Simulation summary

crystal	space group	case	method	remark	result	expt.
scheelite-type BaMoO4	I41/a	+2.4% uniaxial strain along [100]	r2SCAN	-	lattice constant c 12.68 Å; density 4.882 g/cm³; mean distance to the nearest neighbour 1.933 Å; shortest distance from Ba to its first shell of neighbours 2.732 Å; longest distance from Ba to its first shell of neighbours 2.812 Å; mean transverse strain -0.911 %	unstrained BaMoO4 (I41/a): a = 5.585, c = 12.829 Å (298 K, diffraction); unstrained BaMoO4 (tetragonal, I41/a): density = 5.01 g/cm³ (298 K)
ordered Mg0.5Zn0.5Se	R-3m, no. 166	-3.6% equibiaxial strain in (10-10)	r2SCAN	-	lattice constant c 18.00 Å; density 5.467 g/cm³; mean distance to the nearest neighbour 2.596 Å; shortest distance from Zn to its first shell of neighbours 2.570 Å; longest distance from Zn to its first shell of neighbours 2.784 Å; strain normal to the (10-10) plane 3.083 %	-
NdScSi	I4/mmm	-	PBEsol	doubtful	lattice constant c 15.73 Å	a = 4.289, c = 15.705 Å (single crystal, single-crystal X-ray diffraction)
AgBaSeF	P4/nmm, no. 129	uniaxial [100] strain of +3%	HSE06	-	lattice constant c 9.345 Å; density 6.222 g/cm³; mean distance to the nearest neighbour 2.701 Å; shortest distance from Ba to its first shell of neighbours 2.639 Å; longest distance from Ba to its first shell of neighbours 2.684 Å; mean transverse strain -0.915 %	-
NiNa2O2	R-3m, no. 166	-	PBEsol	doubtful	lattice constant c 25.03 Å	-
ZnO	-	+1.6% equibiaxial strain in (10-10)	r2SCAN	-	lattice constant c 5.314 Å; density 5.608 g/cm³; mean distance to the nearest neighbour 1.984 Å; shortest distance from O to its first shell of neighbours 1.984 Å; longest distance from O to its first shell of neighbours 1.990 Å; strain normal to the (10-10) plane -1.729 %	unstrained ZnO (P63mc): a = 3.24, c = 5.18 Å (298 K); unstrained ZnO (hexagonal, P63mc): density = 5.7 g/cm³ (293 K)
Pd2Ti	I4/mmm, no. 139	uniaxial [100] strain of +2%	r2SCAN	-	lattice constant c 8.722 Å; density 9.521 g/cm³; mean distance to the nearest neighbour 2.663 Å; shortest distance from Pd to its first shell of neighbours 2.663 Å; longest distance from Pd to its first shell of neighbours 3.312 Å; mean transverse strain -1.198 %	unstrained Pd2Ti (MoSi2 type, I4/mmm): a = 3.24, c = 8.48 Å
Y2CrN	R-3m	+3% biaxial strain in the (0001) plane	r2SCAN	doubtful	lattice constant c 23.45 Å; shortest distance from Cr to its first shell of neighbours 3.284 Å; strain normal to the (0001) plane -1.532 %	-
hexagonal TaB2	-	+2.4% equibiaxial strain in (10-10)	r2SCAN	-	lattice constant c 3.391 Å; density 11.87 g/cm³; mean distance to the nearest neighbour 1.988 Å; shortest distance from Ta to its first shell of neighbours 2.446 Å; longest distance from Ta to its first shell of neighbours 2.479 Å; strain normal to the (10-10) plane -1.192 %	unstrained TaB2 (AlB2 type, P6/mmm): a = 3.08, c = 3.27 Å; unstrained TaB2 (P6/mmm): density = 12.6 g/cm³ (298 K)
ordered Hg0.8Zn0.2S	I-4m2, no. 119	uniaxial [100] strain of +0.5%	r2SCAN	-	lattice constant c 29.34 Å; density 6.928 g/cm³; mean distance to the nearest neighbour 2.503 Å; shortest distance from Hg to its first shell of neighbours 2.558 Å; longest distance from Hg to its first shell of neighbours 2.562 Å; mean transverse strain -0.177 %	-
Sr4SbTe2Cl	I4/mmm, no. 139	+2.4% equibiaxial strain in (100)	r2SCAN	-	lattice constant c 13.69 Å; density 4.175 g/cm³; mean distance to the nearest neighbour 3.270 Å; shortest distance from Sr to its first shell of neighbours 3.253 Å; longest distance from Sr to its first shell of neighbours 3.592 Å; strain normal to the (100) plane -0.677 %	-
1T-SnSe2	-	uniaxial [0001] strain of -1%	r²SCAN+D3(BJ)	doubtful: two programs disagree under rev-vdW-DF2	lattice constant c 6.160 Å	unstrained SnSe2 (CdI2 type (C6), P-3m1): c = 6.137 Å
ordered In0.8Al0.2N	R3m, no. 160	uniaxial [1-100] strain of -3%	r2SCAN	-	lattice constant c 42.70 Å; density 6.428 g/cm³; mean distance to the nearest neighbour 2.062 Å; shortest distance from N to its first shell of neighbours 1.859 Å; longest distance from N to its first shell of neighbours 2.188 Å; mean transverse strain 0.949 %	-
HfCo2Si2	I4/mmm, no. 139	-1.5% equibiaxial strain in (100)	r2SCAN	-	lattice constant c 9.412 Å; density 9.126 g/cm³; mean distance to the nearest neighbour 2.327 Å; shortest distance from Si to its first shell of neighbours 2.196 Å; longest distance from Si to its first shell of neighbours 2.293 Å; strain normal to the (100) plane 1.193 %	-
ZnCdGeSe4	I-4, no. 82	uniaxial [100] strain of +1.2%	r2SCAN	-	lattice constant c 11.72 Å; density 5.217 g/cm³; mean distance to the nearest neighbour 2.436 Å; shortest distance from Se to its first shell of neighbours 2.383 Å; longest distance from Se to its first shell of neighbours 2.644 Å; mean transverse strain -0.485 %	-
Li2NaNbSe4	I-42m	-	PBEsol	doubtful	lattice constant c 8.283 Å	-
ordered Mg0.2Cd0.8O	I4/m, no. 87	+2% equibiaxial strain in (100)	HSE06	-	lattice constant c 4.712 Å; density 7.296 g/cm³; mean distance to the nearest neighbour 2.218 Å; shortest distance from O to its first shell of neighbours 2.133 Å; longest distance from O to its first shell of neighbours 2.531 Å; strain normal to the (100) plane -1.945 %	-
tetragonal SrTiO3	I4/mcm	+1% uniaxial strain along [100]	r2SCAN	-	lattice constant c 7.805 Å; density 5.086 g/cm³; mean distance to the nearest neighbour 2.103 Å; shortest distance from Sr to its first shell of neighbours 2.693 Å; longest distance from Sr to its first shell of neighbours 2.839 Å; mean transverse strain -0.225 %	unstrained SrTiO3 (I4/mcm): a = 5.507, c = 7.796 Å (50 K); unstrained SrTiO3 (Pm-3m): density = 5.04 g/cm³
HgIn4Sb4S	R3m	-1% uniaxial strain along [1-100]	PBEsol	-	lattice constant c 55.03 Å; density 5.968 g/cm³; mean distance to the nearest neighbour 2.720 Å; shortest distance from In to its first shell of neighbours 2.488 Å; longest distance from In to its first shell of neighbours 2.823 Å; mean transverse strain 0.332 %	-
Lu2O2Te	P-3m1	-0.5% biaxial strain in the (10-10) plane	HSE06	-	lattice constant c 7.050 Å; density 9.488 g/cm³; mean distance to the nearest neighbour 2.386 Å; shortest distance from Lu to its first shell of neighbours 2.212 Å; longest distance from Lu to its first shell of neighbours 2.274 Å; strain normal to the (10-10) plane 0.372 %	-
ordered Hf0.75Zr0.25O2	P-4m2, no. 115	-2.25% equibiaxial strain in (100)	PBEsol	-	lattice constant c 10.11 Å; density 9.766 g/cm³; mean distance to the nearest neighbour 2.065 Å; shortest distance from Hf to its first shell of neighbours 2.050 Å; longest distance from Hf to its first shell of neighbours 2.089 Å; strain normal to the (100) plane 1.857 %	-
HfGa2MgO6	R3, no. 146	uniaxial [11-20] strain of -2.4%	r2SCAN	-	lattice constant c 13.86 Å; density 6.993 g/cm³; mean distance to the nearest neighbour 1.936 Å; shortest distance from Hf to its first shell of neighbours 2.009 Å; longest distance from Hf to its first shell of neighbours 2.171 Å; mean transverse strain 0.849 %	-
HgO	R3m, no. 160	-	r2SCAN	doubtful: two programs disagree under PBEsol	lattice constant c 25.07 Å	-
2H-MoTe2	P63/mmc	-1% uniaxial strain along [11-20]	r²SCAN+rVV10	-	lattice constant c 14.23 Å; density 7.582 g/cm³; mean distance to the nearest neighbour 2.719 Å; shortest distance from Mo to its first shell of neighbours 2.719 Å; longest distance from Mo to its first shell of neighbours 2.727 Å; mean transverse strain 0.212 %	unstrained MoTe2 (P63/mmc): density = 7.7 g/cm³; unstrained MoTe2 (hexagonal, P63/mmc): a = 3.52, c = 13.97 Å